Relaxed structures from a DFT study of Ti on Cu's site in Cu2O (Pn-3m)

They can include metastable forms and reference structures, such as a clean host or a free molecule. Learned potentials proposed many of the starting structures, and made any amorphous part.

A periodic cell (35 Cu, 18 O and 1 Ti atoms, net moment 1 μB), relaxed in HSE06:
54
Lattice="0 -4.2466 -8.4931 -8.4931 0 4.2466 -4.2466 8.4931 0" pbc="T T T"
O -3.102 0.974 -7.219
Cu -6.464 4.28 -6.356
Cu -4.328 -2.11 -6.326
Cu -6.465 -0.026 -6.269
Cu -1.998 -0.088 -6.248
Cu -4.244 2.068 -6.236
O -9.724 3.221 -5.293
O -5.377 3.218 -5.316
O -5.401 -1.104 -5.212
O -0.9 -1.148 -5.243
Cu -6.543 -2.22 -4.292
Cu -4.303 0.03 -4.256
Cu -8.602 4.274 -4.263
Cu -4.252 4.308 -4.312
Cu -2.093 -2.116 -4.207
Cu -8.521 0.01 -4.219
Cu -6.397 2.119 -4.224
Cu -10.611 2.061 -4.131
O -7.714 -3.375 -3.423
O -3.205 1.199 -3.363
O -7.494 5.323 -3.219
O -7.385 0.993 -3.133
Cu -1.862 0.135 -2.454
Cu -4.364 6.739 -2.487
Cu -10.748 4.234 -2.297
Cu -8.536 -2.237 -2.21
Cu -8.459 2.144 -2.167
Cu -4.203 2.233 -2.222
Cu -6.365 4.315 -2.161
Cu -4.191 -2.044 -2.091
Cu -6.232 0.029 -2.051
O -9.547 3.307 -1.228
O -5.214 3.312 -1.123
O -5.102 -0.918 -0.955
O -4.601 6.631 -0.502
Cu -3.269 -0.203 -0.44
Ti -0.472 -0.127 -0.306
Cu -10.617 2.264 -0.145
Cu -6.289 2.271 -0.06
Cu -8.381 0.078 -0.039
Cu -2.223 2.222 0.02
Cu -8.565 4.304 -0.032
Cu -10.509 6.478 -0.04
Cu -4.157 4.217 0.111
Cu -6.247 6.103 0.196
O -11.668 5.419 0.935
O -7.382 1.249 1
O -3.255 1.122 1.095
O -7.572 5.27 1.183
Cu -6.459 0.075 2.089
Cu -8.56 2.241 2.052
Cu -10.669 4.348 2.067
Cu -8.624 6.385 2.199
O -9.636 3.262 3.172

A periodic cell (35 Cu, 18 O and 1 Ti atoms, net moment 1 μB), relaxed in DD-RSH-CAM with forces of up to 0.10 eV/Å left:
54
Lattice="0 -4.2466 -8.4931 -8.4931 0 4.2466 -4.2466 8.4931 0" pbc="T T T"
O -3.086 0.984 -7.255
Cu -6.437 4.299 -6.369
Cu -4.311 -2.089 -6.328
Cu -2.011 -0.079 -6.265
Cu -6.48 -0.019 -6.292
Cu -4.233 2.075 -6.277
O -9.657 3.23 -5.287
O -5.363 3.221 -5.34
O -5.403 -1.081 -5.248
O -0.925 -1.127 -5.237
Cu -6.523 -2.185 -4.291
Cu -4.308 0.046 -4.292
Cu -6.402 2.142 -4.252
Cu -8.542 4.276 -4.253
Cu -4.257 4.281 -4.298
Cu -2.084 -2.108 -4.196
Cu -8.513 0.012 -4.239
Cu -10.602 2.076 -4.165
O -7.667 -3.345 -3.397
O -3.247 1.22 -3.378
O -7.401 1.022 -3.171
O -7.459 5.334 -3.192
Cu -1.921 0.152 -2.388
Cu -4.35 6.69 -2.438
Cu -10.705 4.247 -2.281
Cu -8.526 -2.225 -2.183
Cu -8.463 2.148 -2.179
Cu -4.226 2.231 -2.216
Cu -4.193 -2.047 -2.102
Cu -6.302 0.004 -2.097
Cu -6.34 4.306 -2.145
O -9.544 3.277 -1.21
O -5.223 3.287 -1.095
O -5.202 -0.982 -1.018
O -4.564 6.711 -0.464
Cu -3.428 -0.188 -0.409
Ti -0.431 -0.054 -0.245
Cu -6.294 2.223 -0.054
Cu -10.627 2.252 -0.141
Cu -10.566 6.424 -0.055
Cu -8.434 0.046 0.022
Cu -2.213 2.218 0.014
Cu -8.555 4.287 -0.038
Cu -4.153 4.249 0.076
Cu -6.249 6.17 0.189
O -7.388 1.197 1.005
O -11.667 5.362 0.959
O -3.242 1.142 1.102
O -7.568 5.271 1.152
Cu -6.427 0.06 2.106
Cu -8.548 2.18 2.068
Cu -10.652 4.308 2.081
Cu -8.588 6.392 2.183
O -9.602 3.228 3.171

A periodic cell (36 Cu and 18 O atoms), relaxed in HSE06 with forces of up to 0.10 eV/Å left:
54
Lattice="0 -4.2466 -8.4931 -8.4931 0 4.2466 -4.2466 8.4931 0" pbc="T T T"
O -3.151 1.052 -7.381
Cu -4.229 -2.094 -6.334
Cu -6.351 0.011 -6.337
Cu -2.079 -0.002 -6.321
Cu -4.228 2.116 -6.338
Cu -6.361 4.256 -6.346
O -1.018 -1.062 -5.259
O -5.296 -1.048 -5.265
O -9.594 3.179 -5.312
O -5.31 3.175 -5.295
Cu -8.519 4.233 -4.255
Cu -4.242 4.254 -4.25
Cu -6.376 -2.125 -4.237
Cu -2.107 -2.128 -4.227
Cu -8.482 0 -4.239
Cu -4.217 0.02 -4.222
Cu -10.619 2.119 -4.222
Cu -6.36 2.107 -4.23
O -7.454 -3.193 -3.194
O -7.41 1.041 -3.162
O -3.137 1.093 -3.181
O -7.441 5.29 -3.201
Cu -8.482 -2.127 -2.104
Cu -6.329 -0.006 -2.104
Cu -2.106 0.009 -2.121
Cu -8.467 2.125 -2.118
Cu -4.202 2.155 -2.126
Cu -10.616 4.251 -2.141
Cu -6.357 4.256 -2.135
Cu -8.471 6.368 -2.119
Cu -4.25 6.375 -2.133
O -9.526 3.214 -1.082
O -5.267 3.222 -1.075
O -5.327 7.41 -1.064
O -5.253 -1.047 -1.041
Cu -8.45 0.026 0.026
Cu -4.209 0.03 0.026
Cu -10.572 2.149 -0.008
Cu -6.323 2.168 -0.004
Cu -2.109 2.155 0.014
Cu -8.469 4.263 0.003
Cu -4.211 4.264 0.016
Cu -10.586 6.394 0.001
Cu -6.374 6.364 0.02
Cu -4.268 8.48 -0.007
O -11.67 5.334 1.042
O -7.392 1.123 1.061
O -3.158 1.1 1.097
O -7.42 5.315 1.096
Cu -6.37 0.029 2.126
Cu -8.477 2.165 2.117
Cu -10.613 4.276 2.111
Cu -8.507 6.372 2.138
O -9.557 3.211 3.177

A periodic cell (36 Cu and 18 O atoms), relaxed in DD-RSH-CAM with forces of up to 0.37 eV/Å left:
54
Lattice="0 -4.2466 -8.4931 -8.4931 0 4.2466 -4.2466 8.4931 0" pbc="T T T"
O -3.159 1.064 -7.433
Cu -4.209 -2.134 -6.378
Cu -6.338 -0.014 -6.369
Cu -2.098 0.001 -6.376
Cu -4.219 2.125 -6.37
Cu -6.334 4.24 -6.377
O -5.272 -1.079 -5.314
O -1.036 -1.061 -5.318
O -9.523 3.176 -5.319
O -5.278 3.184 -5.305
Cu -2.093 -2.127 -4.257
Cu -8.464 -0.002 -4.251
Cu -4.218 -0.008 -4.252
Cu -10.591 2.121 -4.255
Cu -8.46 4.238 -4.258
Cu -6.337 -2.129 -4.25
Cu -6.34 2.12 -4.244
Cu -12.71 4.249 -4.242
Cu -4.216 4.251 -4.247
O -7.4 -3.181 -3.181
O -7.402 1.055 -3.183
O -3.165 1.063 -3.187
O -7.397 5.3 -3.197
Cu -8.469 -2.12 -2.129
Cu -6.336 -0.007 -2.128
Cu -2.104 0.001 -2.115
Cu -8.465 2.118 -2.126
Cu -4.226 2.125 -2.129
Cu -10.589 4.244 -2.122
Cu -6.34 4.241 -2.13
Cu -8.451 6.363 -2.134
Cu -4.22 6.377 -2.125
O -5.267 -1.072 -1.078
O -9.528 3.18 -1.068
O -5.283 3.183 -1.062
O -5.282 7.433 -1.058
Cu -8.466 -0.001 -0.006
Cu -4.184 -0.001 -0.017
Cu -10.592 2.123 -0.002
Cu -6.344 2.119 -0.001
Cu -2.089 2.119 -0.012
Cu -8.464 4.239 -0.004
Cu -4.218 4.245 -0.001
Cu -10.581 6.373 -0.009
Cu -6.336 6.361 0.003
O -7.406 1.057 1.062
O -3.145 1.057 1.053
O -11.65 5.321 1.056
O -7.4 5.295 1.064
Cu -6.34 -0.007 2.117
Cu -8.465 2.122 2.119
Cu -10.589 4.254 2.116
Cu -8.462 6.358 2.12
O -9.527 3.189 3.174

A periodic cell (35 Cu, 18 O and 1 Ti atoms, net moment 1 μB), relaxed in DD-RSH-CAM:
54
Lattice="0 -4.2466 -8.4931 -8.4931 0 4.2466 -4.2466 8.4931 0" pbc="T T T"
O -3.084 0.984 -7.247
Cu -6.442 4.289 -6.395
Cu -4.319 -2.071 -6.321
Cu -1.998 -0.075 -6.275
Cu -6.488 -0.025 -6.297
Cu -4.231 2.072 -6.261
O -0.909 -1.117 -5.256
O -9.65 3.229 -5.282
O -5.365 3.227 -5.342
O -5.415 -1.078 -5.238
Cu -6.517 -2.203 -4.288
Cu -4.326 0.044 -4.273
Cu -8.529 4.278 -4.261
Cu -4.267 4.301 -4.3
Cu -2.077 -2.094 -4.207
Cu -8.528 0.007 -4.234
Cu -10.596 2.07 -4.163
Cu -6.396 2.149 -4.243
O -7.663 -3.359 -3.394
O -3.254 1.198 -3.35
O -7.398 1.019 -3.17
O -7.457 5.345 -3.204
Cu -1.879 0.19 -2.378
Cu -4.347 6.748 -2.449
Cu -10.714 4.224 -2.273
Cu -8.512 -2.22 -2.192
Cu -8.464 2.133 -2.173
Cu -4.234 2.232 -2.216
Cu -6.343 4.32 -2.156
Cu -4.208 -2.067 -2.112
Cu -6.291 0.016 -2.09
O -9.552 3.255 -1.209
O -5.214 3.313 -1.11
O -5.197 -0.994 -1.021
O -4.587 6.68 -0.452
Cu -3.467 -0.19 -0.379
Ti -0.411 -0.084 -0.253
Cu -10.635 2.218 -0.14
Cu -6.289 2.253 -0.073
Cu -8.42 0.05 0.027
Cu -2.216 2.184 -0.014
Cu -8.581 4.276 -0.035
Cu -10.561 6.429 -0.035
Cu -4.143 4.249 0.079
Cu -6.256 6.148 0.212
O -7.37 1.228 0.989
O -11.676 5.375 0.971
O -3.249 1.165 1.11
O -7.591 5.259 1.154
Cu -6.383 0.077 2.079
Cu -8.533 2.18 2.066
Cu -10.659 4.315 2.086
Cu -8.603 6.389 2.177
O -9.608 3.211 3.159
